Computed values

Q: What does PET-OMAD-S (machine-learned potential) give for NaCl-type BrRb?
A: The bulk modulus is 12 GPa.
In experiments on it, the bulk modulus is 13.23 GPa (rocksalt, 298 K, isothermal, from compiled elastic constants).

Task: estimate the PBEsol result for 2H-SiC [P63mc] (+1.5% biaxial strain in the (0001) plane).
Answer: bulk modulus 199 GPa
Experiment gives unstrained SiC (β (cubic), F-43m) a bulk modulus of 224 GPa.

Q: What does PBEsol give for WMoC [P3m1]?
A: The bulk modulus is 314 GPa.

Q: What does PBEsol give for zircon-type LuVO4 [I41/amd]?
A: The bulk modulus is 147 GPa.
In experiments on it, the bulk modulus is 147 GPa (powder, high-pressure X-ray diffraction in methanol-ethanol).